Computed values

Calculations on Lu$_{2}$Y$_{3}$LaN$_{6}$ [C2] with r²SCAN+rVV10 (remark: doubtful) yield a CBM effective mass of 0.20 m_e.
Calculations on a neutral Sb$_\text{i}$ center in Cs$_{2}$SbSnH [P$\bar{1}$] (vs. pure elements, 30 atoms/cell) with PBEsol yield a defect formation energy of 0.9 eV.
Calculations on the (100) face of Ir$_{2}$SrAs$_{2}$ [I4/mmm] (t$_{film}$ = 6.1 Å) with r2SCAN yield a mean NN distance of 2.594 Å, a slab thickness between the outermost nuclei of 4.517 Å and a shortest nearest-neighbor distance of 2.355 Å.
With r²SCAN+rVV10+SOC, we obtain for the (100) face of In$_{3}$Ca$_{2}$ [Fdd2] (t$_{film}$ = 8.1 Å) a theoretical band gap of 0.0 eV.
With PBEsol, we obtain for InFrO$_{2}$ [I$\bar{4}$2d] a bulk modulus B of 49 GPa.
Calculations on the (010) face of GaCdAgTe$_{3}$ [Cm] (t$_{film}$ = 8.9 Å) with HISS+SOC yield an IP of 5.7 eV.
With HSE06, we obtain for a (100)-oriented tetragonal Al3PdCe surface (slab thickness = 8.5 Å) a theoretical band gap of 0.0 eV. Experimentally, bulk Al3PdCe (alloy, I4mm) has a band gap of 0 eV (metallic, no gap).
With LDA, we obtain for the (110) face of FeRuTiGe [F$\bar{4}$3m] (t$_{film}$ = 6.2 Å) a magnetic moment per atom of 0.2 μ_B/atom.